Calculated properties

AuBiF4 [Cmmm]
functional: r2SCAN+D3(BJ)
density: 7.153 g/cm³
mean distance to the nearest neighbour: 2.284 Å
lattice constant b: 8.079 Å
mean distance from the Bi site to its 6 nearest neighbours: 2.290 Å

TaVS5 [I4mm]
functional: DFT-PBEsol
density of states within about 0.2 eV of the Fermi level: 0.582 states/eV per atom

GeSi7C7Sn [P3m1], under uniaxial strain of +0.5% in the [0001] direction
functional: DFT-r2SCAN
density of states within about 0.4 eV of the Fermi level: 0.127 states/eV per atom

RuNiSi2 [Pmn21]
functional: HSEsol
calculated band gap: 0.41 eV

NaY2FeO6 [R-3]
functional: DFT-r2SCAN
formation energy: -2.66 eV/atom

BNO4 [I-4]
functional: DFT-PBEsol
remark: without LO-TO splitting
highest zone-center phonon: 974 cm-1

ScBiSb2Se6, two-dimensional crystal
functional: DFT-HSE06
remark: doubtful
electron affinity: 4.83 eV

rock-salt AgBr [Fm-3m], at 3 GPa
functional: HSE06@PBE
calculated smallest direct gap: 3.817 eV
expt.: AgBr (phase not stated) at ambient pressure: smallest direct gap = 4.44 eV (4.2 K, exciton peak plus binding energy, optical absorption)

CrN [P63/mmc], on the lattice of WN
functional: rSCAN
density of states within about 0.2 eV of the Fermi level: 0.271 states/eV per atom
mean Fermi velocity: 1.913 10⁵ m/s
spin polarisation near the Fermi level: 72.50 %
largest spin moment on one atom: 3.086 μB
expt.: unstrained CrN (orthorhombic, Pnma): ordered moment = 2.4 μB (for Cr)

Cu2NiSnSe4 [I-4], +1% biaxial strain in the (110) plane
functional: DFT-PBE
density of states within about 0.2 eV of the Fermi level: 0.726 states/eV per atom

Mo2TeS3 [Cm], under uniaxial strain of +3% in the [001] direction
functional: DFT (LDA)
remark: doubtful: the k-points may have missed a band edge, or a crossing of bands
electron effective mass: 0.61 m_e

RhCu [Cmmm]
functional: DFT-PBE
density: 10.23 g/cm³
mean distance to the nearest neighbour: 2.590 Å
lattice constant a: 2.704 Å
lattice constant b: 4.522 Å
lattice constant c: 4.418 Å
mean distance from the Rh site to its 10 nearest neighbours: 2.630 Å

tin monoxide [Pmn21], -0.5% biaxial strain parallel to (010)
functional: PBE+D3(BJ)
volume: 18.4 Å³/atom
expt.: unstrained SnO (P4/nmm): volume = 17.46 Å³/atom (diffraction)

AlPAs2 [P-3m1]
functional: DFT (LDA)
density of states within about 0.2 eV of the Fermi level: 0.240 states/eV per atom

Be5Sc [P6/mmm]
functional: vdW-DF-cx
formation energy: -0.24 eV/atom

In7NP3As3 [Imm2], +1.5% biaxial strain parallel to (001)
functional: GFN1-xTB (tight binding)
energy relative to the unstrained cell: 2.343 meV/atom
mean in-plane stress, positive in tension: 0.974 GPa

Ga2TeSe [R3m]
functional: r2SCAN+D3(BJ)
calculated band gap: 0.90 eV
expt.: GaTe0.5Se0.5 (alloy, monoclinic, C2/m): band gap = 1.8 eV (nanostructure, photoluminescence)

niobium
functional: DFT-r2SCAN
bulk modulus: 178 GPa
expt.: bulk modulus = 170 GPa (polycrystal, 293 K)

HfTaC2 [P4/mmm]
functional: DFT (LDA)
density of states within about 0.2 eV of the Fermi level: 0.267 states/eV per atom
mean Fermi velocity: 7.983 10⁵ m/s

FeB-type manganese monoboride, spin-paired calculation
functional: DFT-PBE
density of states within about 0.2 eV of the Fermi level: 1.194 states/eV per atom

RbK5Cl6 [C2/m]
functional: PBE+D3(BJ)
formation energy: -2.29 eV/atom

Cu2NiAl [F-43m], constrained to the Cu2NiSn lattice
functional: DFT-PBEsol
calculated band gap: 0.00 eV

NbMoS4 [P-6m2], +3% biaxial strain parallel to (0001)
functional: r2SCAN+D3(BJ)-ATM
density of states at the Fermi level: 0.496 states/eV per atom
energy relative to the unstrained cell: 26.90 meV/atom
mean in-plane stress, positive in tension: 7.196 GPa

SnCdS2 [P-6m2]
functional: DFT (LDA)
remark: doubtful: the gap is so narrow that the bands may be inverted
hole mass (harmonic mean over directions): 0.830 m_e

MgCdZn2O4 [Pm], -0.8% biaxial strain in the (001) plane
functional: DFT-PBE
electron effective mass: 0.17 m_e

BaSrZr2O6 [Amm2], -1.5% biaxial (001) strain at constant perpendicular cell length
functional: DFT (LDA)
remark: doubtful
energy relative to the unstrained cell: 8.637 meV/atom

InAlPSb [Pmm2]
functional: PBE+D3(BJ)
remark: doubtful: it includes the strain energy of another functional's geometry
formation energy: -0.16 eV/atom

RuCoPd2Si8 [P4mm], -3% biaxial strain parallel to (001)
functional: DFT-PBEsol
density of states within about 0.4 eV of the Fermi level: 0.304 states/eV per atom
energy relative to the unstrained cell: 9.306 meV/atom
mean in-plane stress, positive in tension: -3.414 GPa

AlB2-type tantalum diboride [P6/mmm]
functional: SCAN
density of states within about 0.2 eV of the Fermi level: 0.313 states/eV per atom
mean Fermi velocity: 9.316 10⁵ m/s

3C-silicon carbide
functional: DFT (LDA)
energy relative to the P3m1 structure: -0.25 meV/atom

titanium nitride, constrained to the HfN lattice
functional: DFT (LDA)
elastic constant C44: 140.6 GPa
Poisson's ratio (Hill average): 0.142
longitudinal speed of sound in a polycrystal: 7.617 km/s
transverse speed of sound in a polycrystal: 4.920 km/s
elastic Debye temperature: 720.1 K
expt.: unstrained TiN (B1, Fm-3m): Debye temperature = 636 K (calorimetric, computed per mole of metal atoms only, low-temperature specific heat); unstrained TiN (Fm-3m): longitudinal speed of sound = 9.4 km/s (Brillouin scattering), transverse speed of sound = 5.72 km/s (Brillouin scattering); unstrained TiN (cubic, Fm-3m): C44 = 163 GPa, Poisson's ratio = 0.19

wurtzite SiGe [P63mc]
functional: DFT-PBEsol
lattice constant a: 3.900 Å
lattice constant c: 6.442 Å
density: 3.942 g/cm³
mean distance to the nearest neighbour: 2.393 Å